Computed values

SevenNet-0 (machine-learned potential) gives CePtPO (P4/nmm, tetragonal) (at 8 GPa) a mean atomic volume of 16 Å3/atom. rigid-ion Morse (force field) predicts that Sr2Fe2O5 (Pbcm, orthorhombic) (remark: doubtful: it relaxed to a cell whose proportions differ from the given one's by over 8%) has a mean atomic volume of 14 Å3/atom. Experimentally, Sr2Fe2O5 (Ima2) has a volume of 13.57 Å³/atom (diffraction). DFT (PBEsol) predicts that ordered Ga2SiTe0.5Se0.5 (I-4, tetragonal) (at 2 GPa) has a mean atomic volume of 24 Å3/atom. MACE-MPA-0 (machine-learned potential) predicts that RuPt2AgAl4 (Pmmm, orthorhombic) has a mean atomic volume of 15 Å3/atom.